Compound & Space group & Case & Functional & Result & experimental value \\
\hline
fluorite-type LaH2 & Fm-3m & -1.5% biaxial strain in the (001) plane & PBEsol & ρ$_{calc}$ 5.413 g cm⁻³; average nearest-neighbour interatomic distance 2.413 Å; distance from hydrogen to the closest atom in its first coordination shell 2.413 Å; distance from H to its farthest first-shell neighbor 2.413 Å; (001) out-of-plane strain 1.743 % & unstrained LaH2 (fcc, Fm-3m): density = 5.14 g/cm³ \\
tetragonal TaW$_7$ & P$\bar{4}$m2, No. 115 & - & PBEsol & ρ$_{calc}$ 18.87 g cm⁻³; average nearest-neighbour interatomic distance 2.598 Å; a-axis lattice constant 5.054 Å; cell parameter along the c axis 5.056 Å; average of the 14 shortest interatomic distances from the Ta site 2.937 Å & - \\
orthorhombic AlPt & Pnma, No. 62 & - & PBEsol & ρ$_{calc}$ 12.18 g cm⁻³; average nearest-neighbour interatomic distance 2.533 Å; a-axis lattice constant 5.414 Å; lattice constant b 4.109 Å; cell parameter along the c axis 5.442 Å; average of the 8 shortest interatomic distances from the Al site 2.695 Å & AlPt (P213): density = 12.8 g/cm³ (X-ray) \\
half-Heusler NiTiSb & - & - & PBEsol & ρ$_{calc}$ 7.488 g cm⁻³; average nearest-neighbour interatomic distance 2.543 Å; a-axis lattice constant 5.873 Å; average of the 8 shortest interatomic distances from the Ni site 2.543 Å & a = 5.872 Å (diffraction) \\
trigonal TaTiC & P3m1, No. 156 & - & r²SCAN & ρ$_{calc}$ 9.940 g cm⁻³; average nearest-neighbour interatomic distance 2.152 Å; a-axis lattice constant 3.075 Å; cell parameter along the c axis 4.912 Å; average of the 3 shortest interatomic distances from the Ta site 2.176 Å & - \\
tetragonal B$_2$AlSb$_3$ & I$\bar{4}$m2, No. 119 & - & PBEsol & ρ$_{calc}$ 5.353 g cm⁻³; average nearest-neighbour interatomic distance 2.364 Å; a-axis lattice constant 3.888 Å; cell parameter along the c axis 16.99 Å; average of the 4 shortest interatomic distances from the B site 2.318 Å & - \\
cubic In$_2$Pt & Fm$\bar{3}$m, No. 225 & - & PBEsol & ρ$_{calc}$ 10.89 g cm⁻³; average nearest-neighbour interatomic distance 2.761 Å; a-axis lattice constant 6.375 Å; average of the 4 shortest interatomic distances from the In site 2.761 Å & density = 10.94 g/cm³ (damiaoite, given as specific gravity), a = 6.36 Å (CaF2 type) \\
K2NiF4-type MgK$_2$F$_4$ & - & - & PBEsol & ρ$_{calc}$ 2.879 g cm⁻³; average nearest-neighbour interatomic distance 2.168 Å; a-axis lattice constant 3.965 Å; cell parameter along the c axis 13.10 Å; average of the 6 shortest interatomic distances from the Mg site 1.988 Å & density = 2.88 g/cm³ (pycnometry), a = 3.955 Å (X-ray diffraction) \\
Hg2SeTe & P-4m2 & - & PBEsol & ρ$_{calc}$ 7.942 g cm⁻³; average nearest-neighbour interatomic distance 2.717 Å; a-axis lattice constant 4.489 Å; cell parameter along the c axis 6.305 Å; average of the 4 shortest interatomic distances from the Hg site 2.744 Å & - \\
tetragonal Zn$_2$MgO$_3$ & I$\bar{4}$m2, No. 119 & - & PBEsol & ρ$_{calc}$ 4.744 g cm⁻³; average nearest-neighbour interatomic distance 1.972 Å; a-axis lattice constant 3.242 Å; cell parameter along the c axis 13.53 Å; average of the 4 shortest interatomic distances from the O site 1.974 Å & - \\
tetragonal Cu$_2$RuNi & I4/mmm, No. 139 & - & PBEsol & ρ$_{calc}$ 10.11 g cm⁻³; average nearest-neighbour interatomic distance 2.540 Å; a-axis lattice constant 3.592 Å; cell parameter along the c axis 7.304 Å; average of the 12 shortest interatomic distances from the Ru site 2.554 Å & - \\
orthorhombic RuSe$_2$ & Pnnm, No. 58 & - & PBEsol & ρ$_{calc}$ 7.977 g cm⁻³; average nearest-neighbour interatomic distance 2.440 Å; a-axis lattice constant 4.846 Å; lattice constant b 5.939 Å; cell parameter along the c axis 3.747 Å; average of the 6 shortest interatomic distances from the Ru site 2.451 Å & RuSe2 (pyrite, Pa-3): density = 8.25 g/cm³ \\
rock-salt BaTe & - & - & r²SCAN & ρ$_{calc}$ 4.997 g cm⁻³; average nearest-neighbour interatomic distance 3.531 Å; a-axis lattice constant 7.062 Å; average of the 6 shortest interatomic distances from the Te site 3.531 Å & density = 5.13 g/cm³ (298 K), a = 7 Å (cF8) \\
hexagonal CoTe & P6$_3$/mmc, No. 194 & - & PBEsol & ρ$_{calc}$ 9.265 g cm⁻³; average nearest-neighbour interatomic distance 2.577 Å; a-axis lattice constant 3.853 Å; cell parameter along the c axis 5.202 Å; average of the 8 shortest interatomic distances from the Co site 2.583 Å & density = 8.77 g/cm³ (B8), a = 3.89 Å (hP4) \\
CsCl-type YMg & - & uniaxial strain ε = +0.8% along [110] & PBEsol & ρ$_{calc}$ 3.529 g cm⁻³; average nearest-neighbour interatomic distance 3.253 Å; distance from magnesium to the closest atom in its first coordination shell 3.253 Å; distance from Mg to its farthest first-shell neighbor 3.265 Å; ⟨ε$_⊥$⟩ -0.215 % & - \\
trigonal Zr$_2$P$_2$S & P$\bar{3}$m1, No. 164 & - & r²SCAN & ρ$_{calc}$ 4.668 g cm⁻³; average nearest-neighbour interatomic distance 2.622 Å; a-axis lattice constant 3.956 Å; cell parameter along the c axis 7.258 Å; average of the 4 shortest interatomic distances from the P site 2.585 Å & - \\
zinc-blende CdTe & F$\bar{4}$3m, No. 216 & under biaxial strain of -1.5% in the (001) plane & PBEsol & ρ$_{calc}$ 5.949 g cm⁻³; average nearest-neighbour interatomic distance 2.793 Å; distance from cadmium to the closest atom in its first coordination shell 2.793 Å; distance from Cd to its farthest first-shell neighbor 2.793 Å; (001) out-of-plane strain 1.998 % & unstrained CdTe (F-43m): density = 5.85 g/cm³ (300 K) \\
tetragonal AlTiRu$_2$ & P4/mmm, No. 123 & - & r²SCAN & ρ$_{calc}$ 8.315 g cm⁻³; average nearest-neighbour interatomic distance 2.619 Å; average distance from Al to its 8 nearest neighbors 2.619 Å; average distance from Ti to its 8 nearest neighbors 2.619 Å & - \\
TaMo2 & Fmmm & - & PBEsol & ρ$_{calc}$ 12.88 g cm⁻³; average nearest-neighbour interatomic distance 2.703 Å; a-axis lattice constant 3.172 Å; lattice constant b 4.541 Å; cell parameter along the c axis 13.34 Å; average of the 8 shortest interatomic distances from the Mo site 2.743 Å & - \\
Ni3OsAl4 & Im-3m & - & PBEsol & ρ$_{calc}$ 8.029 g cm⁻³; average nearest-neighbour interatomic distance 2.516 Å; a-axis lattice constant 5.810 Å; average distance from Os to its 8 nearest neighbors 2.516 Å; average distance from Ni to its 8 nearest neighbors 2.516 Å & - \\
zinc-blende AlAs & - & uniaxial strain ε = +3% along [001] & PBEsol & ρ$_{calc}$ 3.657 g cm⁻³; average nearest-neighbour interatomic distance 2.469 Å; distance from arsenic to the closest atom in its first coordination shell 2.469 Å; distance from As to its farthest first-shell neighbor 2.469 Å; ⟨ε$_⊥$⟩ -0.957 % & unstrained AlAs (zincblende, F-43m): density = 3.76 g/cm³ \\
cubic Pt$_4$Lu$_3$YSb$_4$ & P$\bar{4}$3m, No. 215 & - & PBEsol & ρ$_{calc}$ 11.52 g cm⁻³; average nearest-neighbour interatomic distance 2.794 Å; a-axis lattice constant 6.473 Å; average distance from Y to its 4 nearest neighbors 2.828 Å; average distance from Lu to its 4 nearest neighbors 2.794 Å & - \\
Sr2YTaO6 & I4/m & - & PBEsol & ρ$_{calc}$ 6.457 g cm⁻³; average nearest-neighbour interatomic distance 2.130 Å; a-axis lattice constant 5.763 Å; cell parameter along the c axis 8.380 Å; average of the 6 shortest interatomic distances from the Y site 2.214 Å & - \\
zinc-blende CdSe & F$\bar{4}$3m, No. 216 & uniaxial strain ε = -1.6% along [001] & PBEsol & ρ$_{calc}$ 5.645 g cm⁻³; average nearest-neighbour interatomic distance 2.635 Å; distance from selenium to the closest atom in its first coordination shell 2.635 Å; distance from Se to its farthest first-shell neighbor 2.635 Å; ⟨ε$_⊥$⟩ 0.663 % & unstrained CdSe (sphalerite, F-43m): density = 5.57 g/cm³ \\
3C-SiC & F$\bar{4}$3m, No. 216 & uniaxial strain ε = +2% along [110] & PBEsol & ρ$_{calc}$ 3.179 g cm⁻³; average nearest-neighbour interatomic distance 1.888 Å; distance from carbon to the closest atom in its first coordination shell 1.888 Å; distance from C to its farthest first-shell neighbor 1.902 Å; ⟨ε$_⊥$⟩ -0.319 % & unstrained SiC (β (3C), F-43m): density = 3.21 g/cm³ (293 K) \\
Cs3Br2Cl & P-3m1 & - & PBEsol & ρ$_{calc}$ 4.460 g cm⁻³; average nearest-neighbour interatomic distance 3.603 Å; a-axis lattice constant 5.925 Å; cell parameter along the c axis 7.273 Å; average distance from Cl to its 8 nearest neighbors 3.619 Å; average distance from Br to its 8 nearest neighbors 3.638 Å & - \\
HfNbSi2 & P4/mmm & - & PBEsol & ρ$_{calc}$ 7.768 g cm⁻³; average nearest-neighbour interatomic distance 2.595 Å; a-axis lattice constant 3.673 Å; cell parameter along the c axis 5.190 Å; average of the 6 shortest interatomic distances from the Si site 2.597 Å & - \\
hexagonal TaHfN$_2$ & P$\bar{6}$m2, No. 187 & - & PBEsol & ρ$_{calc}$ 14.79 g cm⁻³; average nearest-neighbour interatomic distance 2.207 Å; a-axis lattice constant 3.017 Å; cell parameter along the c axis 5.518 Å; average of the 6 shortest interatomic distances from the Ta site 2.191 Å & - \\
TaAl & P4/mmm & - & PBEsol & ρ$_{calc}$ 10.55 g cm⁻³; average nearest-neighbour interatomic distance 2.806 Å; a-axis lattice constant 2.806 Å; cell parameter along the c axis 4.158 Å; average of the 12 shortest interatomic distances from the Ta site 2.851 Å & - \\
NaTl-type LiCd & Fd-3m & - & PBEsol & ρ$_{calc}$ 5.502 g cm⁻³; average nearest-neighbour interatomic distance 2.860 Å; a-axis lattice constant 6.605 Å; average of the 8 shortest interatomic distances from the Cd site 2.860 Å & a = 6.701 Å (NaTl type (B32)) \\
tetragonal IrCu & P4/mmm, No. 123 & - & PBEsol & ρ$_{calc}$ 16.45 g cm⁻³; average nearest-neighbour interatomic distance 2.623 Å; average distance from Ir to its 12 nearest neighbors 2.633 Å; average distance from Cu to its 12 nearest neighbors 2.633 Å & - \\
orthorhombic ordered Ta$_{0.5}$Nb$_{0.5}$Al$_3$ & Cmmm, No. 65 & - & PBEsol & ρ$_{calc}$ 5.790 g cm⁻³; average nearest-neighbour interatomic distance 2.705 Å; a-axis lattice constant 5.412 Å; lattice constant b 8.535 Å; cell parameter along the c axis 5.411 Å; average distance from Ta to its 12 nearest neighbors 2.812 Å & - \\